First-principles data

Formula & Space group & Functional & Enthalpy of formation [eV atom⁻¹] & observed \\
\hline
BiMn$_{2}$Te & I4/mmm, tetragonal & DFT (r2SCAN) & -0.16 & - \\
MoTa$_{4}$Se$_{10}$ & P-3m1, trigonal & rev-vdW-DF2 & -0.74 & - \\
orthorhombic calcium hafnium oxide & - & hybrid DFT (HSE06) & -3.46 & formation enthalpy -425.1 kcal/mol (298 K) \\
RuSb$_{2}$As$_{2}$ & P2$_{1}$/c, monoclinic & r2SCAN+rVV10 & -0.06 & - \\
RhGe (rhodium monogermanide) & Cmcm, orthorhombic & DFT (r2SCAN) & -0.23 & RhGe (Pnma): formation enthalpy -110 kJ/mol (by direct synthesis calorimetry) \\
Ba$_{2}$RuC$_{18}$H$_{18}$Cl$_{6}$ & P-1, triclinic & r2SCAN+rVV10 & -0.49 & - \\
HgPtTh & P-6m2, hexagonal & r2SCAN+rVV10 & -0.77 & - \\
TaW2ReS8 & Amm2 & HSE06+D3 & -0.93 & - \\
CuRbGeS$_{3}$ & P4cc, tetragonal & hybrid DFT (HSE06) & -0.73 & - \\
InIr$_{2}$Ta$_{2}$Sb & I-42d, tetragonal & DFT (r2SCAN) & -0.56 & - \\
Ta$_{2}$HgO$_{6}$ & Pbcn, orthorhombic & DFT (r2SCAN) & -2.48 & - \\
V$_{4}$MnZnK$_{4}$O$_{14}$ & P4$_{2}$/m, tetragonal & r2SCAN+U & -2.36 & - \\
GaPdO$_{2}$ & P6$_{3}$/mmc, hexagonal & DFT (r2SCAN) & -1.43 & - \\
Zr$_{2}$YSrN$_{4}$ & R-3m, rhombohedral & DFT (r2SCAN) & -1.78 & - \\
Ga$_{2}$InSe$_{4}$ & Cc, monoclinic & r2SCAN+rVV10 & -0.65 & - \\
Li$_{2}$B & R3m, rhombohedral & r2SCAN+rVV10 & -0.11 & - \\